We ran GFN1-xTB (tight binding) on orthorhombic Al$_{2}$Ga$_{2}$P$_{3}$As (space group Amm2) ((1+1) SL) and found that its average volume per atom is 22.0 Å³/atom.

We ran DFT (PBEsol) on monoclinic Al$_{4}$N$_{2}$PAs (space group Pm) and found that its average volume per atom is 15.4 Å³/atom.

When orthorhombic Ir$_{4}$Pd$_{3}$Au$_{3}$ (space group Pmmn) ((2+2) SL) is calculated with MACE-MPA-0 (machine-learned potential), the average volume per atom is 15.6 Å³/atom.

We ran MS2 on hexagonal HgMgSe$_{2}$ (space group P6$_{3}$mc) and found that its average volume per atom is 27.7 Å³/atom.

We ran DFT (PBE) on cubic SrF2 (space group Fm-3m) and found that its average volume per atom is 16.8 Å³/atom. Experimentally, SrF2 (Fm-3m) has a volume of 15.54 Å³/atom (diffraction).

We ran DFT (PBEsol) on orthorhombic Ta$_{2}$Ti$_{2}$Si$_{3}$Ge (space group Pmmm) ((1+1) SL) and found that its average volume per atom is 15.1 Å³/atom.

We ran DFT (PBEsol) on hexagonal LaCeCu$_{2}$Sn$_{2}$ (space group P$\bar{6}$m2) ((2+2) SL) and found that its average volume per atom is 23.1 Å³/atom.

When monoclinic Ag$_{2}$CuAuPd$_{2}$Sn$_{2}$ (space group Pm) ((2+2) SL) is calculated with DFT (PBEsol), the average volume per atom is 16.6 Å³/atom.

We ran DFT (PBE) on ZrTaMo (space group Cmme) (2 + 2 superlattice) and found that its average volume per atom is 18.8 Å³/atom.

When orthorhombic InGaN$_{2}$ (space group Pmc2$_{1}$) is calculated with GFN1-xTB (tight binding), the average volume per atom is 14.9 Å³/atom.

We ran PBE+D3(BJ) on Re4S2Se5Te (space group P3m1) and found that its average volume per atom is 18.8 Å³/atom.

When monoclinic ZrNbN$_{2}$ (space group C2/m) is calculated with PET-OMAD-S (machine-learned potential), the average volume per atom is 11.0 Å³/atom.

We ran DFT (PBE) on cubic Mg$_{2}$LiAu (space group Fm$\bar{3}$m) ((1+1) SL) and found that its average volume per atom is 17.8 Å³/atom.

When trigonal In$_{2}$GaP$_{3}$ (space group P3m1) is calculated with GFN1-xTB (tight binding), the average volume per atom is 24.9 Å³/atom.

We ran PET-OMAD-S+D3(BJ) (machine-learned potential) on monoclinic SnCl$_{4}$ (space group P2/c) and found that its average volume per atom is 25.1 Å³/atom.

When cubic Pd (space group Fm$\bar{3}$m) is calculated with PET-OMAD-S (machine-learned potential), the average volume per atom is 14.5 Å³/atom. Measurements on it find a volume of 14.75 Å³/atom (diffraction).